## wurtzite aluminium arsenide (No. 186)
GGA-PBE results
formation energy: -0.48 eV/atom
observed: AlAs (F-43m): formation enthalpy = -120 kJ/mol, or -0.61 eV/atom (298 K, thermochemical tables)

## trigonal TiHfCAs (No. 156)
PET-MAD-S 1.6 (machine-learned potential) results
formation energy: -0.90 eV/atom